Computed values

PBEsol gives BeFeSi in I4mm, no. 107 (remark: doubtful: it relaxed to a cell whose proportions differ from the given one's by over 8%) a theoretical E_gap of 0.31 eV.

HISS predicts that As substituting for Se in Cs2CaSe2 in C2/c (1 in 12) has a theoretical largest E_g near the Fermi energy of 1.730 eV, a theoretical energy gap between occupied and unoccupied states of 1.730 eV, a total spin moment m_s of the cell of 1 μB and a highest spin moment of any atom of 0.567 μB.

HSE06 predicts that the (110) surface plane of Ir₄Nb₃Zn in P4/mmm, no. 123 (4.0 Å thick layer) (remark: doubtful: it includes the strain energy of another functional's geometry) has a specific surface energy of 2.47 J/m2.

HSE06 gives a (100)-cut slab of Sc₃SeSi (thickness: approx. 15 Å, indexing: ordered cell, substitution: Fe for outermost Sc) a theoretical E_gap of 0.00 eV.

r2SCAN+D3(BJ) gives S on the N site (site 3 of 4) in C₃Hf₅N₄Zr₂ in Cm, no. 8 (1-in-12 replacement) an average DOS within approximately ±0.4 eV of the Fermi level of 0.241 states/eV per atom.

r²SCAN gives Mn on the vanadium site (site 1 of 4) in C₄HfNbV₂ in R3m, no. 160 (8.33% Mn-doped) a lattice parameter a of 3.101 angstrom, a c lattice constant of 59.87 angstrom, an avg. dopant–NN distance (6 neighbors) of 2.117 angstrom and a lattice volume change on a per-atom basis of 0.009 %.

HISS predicts that the (110) surface plane of Ni₇Pt₃ in Pmm2, no. 25 (8.4 Å thick layer) (remark: doubtful: the cells may be in different spin or electronic states, so their differences needn't come from the stated change) has a work function Φ of 4.71 eV.

SOGGA11 gives AlCoSi in P2₁/m, no. 11 an average DOS within approximately ±0.4 eV of the Fermi level of 0.459 states/eV per atom.

r2SCAN+rVV10 gives the (100) surface plane of GeNiTa in Pnma, no. 62 (12.4 Å thick layer) a specific surface energy of 3.14 J/m2.

optB88-vdW predicts that the (10-10) surface of CrRh5 in P-62m (12.0 Å film) has an average DOS within approximately ±0.2 eV of the Fermi level of 1.475 states/eV per atom.

LDA gives the (100) surface plane of marcasite-type nickel diselenide in Pnnm, no. 58 (7.3 Å thick layer) (remark: doubtful: it includes the strain energy of another functional's geometry) a specific surface energy of 1.04 J/m2.

PBEsol gives the (001) surface plane of Co₇Nb₂ in C2/m, no. 12 (17.5 Å thick layer) an average distance from each atom to its closest neighbor of 2.376 angstrom, a slab thickness between the outermost nuclei of 15.71 angstrom and a shortest nearest-neighbor distance of 2.257 angstrom.

HSE06 gives Mn substituting for Cr in a sheet of CrI3 (1 in 8) a theoretical largest E_g near the Fermi energy of 1.550 eV, a theoretical energy gap between occupied and unoccupied states of 0.352 eV, a total spin moment m_s of the cell of 25 μB and a highest spin moment of any atom of 4.389 μB.

HISS predicts that Ag₂GeTe₃ in Cmc2₁, no. 36 has a theoretical E_gap of 1.01 eV. In experiments on Ag2GeTe3 (phase not stated), the band gap is 0.25 eV (electrical).

r²SCAN gives As substituting for Se (next to 1 Ca, 4 Mg and 1 Mn) in CaMg2MnSe4 in Fmmm (1 in 16) a lattice parameter a of 7.968 angstrom, a unit-cell parameter b of 7.973 angstrom, a c lattice constant of 11.00 angstrom, an avg. dopant–NN distance (6 neighbors) of 2.745 angstrom and a lattice volume change on a per-atom basis of -0.228 %.

HSE06 gives Bi on the Cd site in Ag₂CdS₄Si in Pmn2₁, no. 31 (1-in-4 replacement) a theoretical largest E_g near the Fermi energy of 1.275 eV, a theoretical energy gap between occupied and unoccupied states of 1.275 eV, a total spin moment m_s of the cell of 1 μB and a highest spin moment of any atom of 0.336 μB. In the lab, undoped Ag2CdS4Si (Pmn21) shows a band gap of 2.56 eV (powder, diffuse reflectance).

r2SCAN+SOC gives the (010) surface of Hf2Ti3Ge4 in P21/c (10.3 Å film) a work function Φ of 3.42 eV.

HSE06 predicts that AlAu₄ in P2₁3, no. 198 (remark: doubtful: it includes the strain energy of another functional's geometry) has a formation energy per atom of -0.23 eV per atom.

HSE06 gives a neutral Se vacancy (site 2 of 4) in a sheet of Hf₂Se₄Te₂Ti (27-atom supercell, referenced to the pure elements) (remark: doubtful: it includes the strain energy of another functional's geometry) an energy of formation of 3.31 eV.

HSE06 gives the (11-20) surface of CsMnBiCl6 in P312 (3.4 Å film) a valence band maximum below the vacuum level of 7.09 eV.

r²SCAN predicts that F substituting for O (site 1 of 3) in Ba5Co5O14 in P-3m1 (1 in 14) has a lattice parameter a of 5.666 angstrom, a c lattice constant of 11.86 angstrom, an average distance from the impurity site to its closest neighbour of 1.974 angstrom and a lattice volume change on a per-atom basis of 0.873 %.

r²SCAN predicts that the (001) surface of NiPS in P21/c (10.9 Å film) has an average distance from each atom to its closest neighbor of 2.167 angstrom, a slab thickness between the outermost nuclei of 9.417 angstrom and a shortest nearest-neighbor distance of 2.122 angstrom.

MS-PBEl gives F on the O site in AlNbO₄ (aluminum niobate) in F-43m, no. 216 (1-in-16 replacement) a total spin moment m_s of the cell of 1 μB.

PBEsol gives the (100) surface of IrAgGe2 in Pmn21 (5.5 Å film) an average distance from each atom to its closest neighbor of 2.449 angstrom, a slab thickness between the outermost nuclei of 5.211 angstrom and a shortest nearest-neighbor distance of 2.325 angstrom.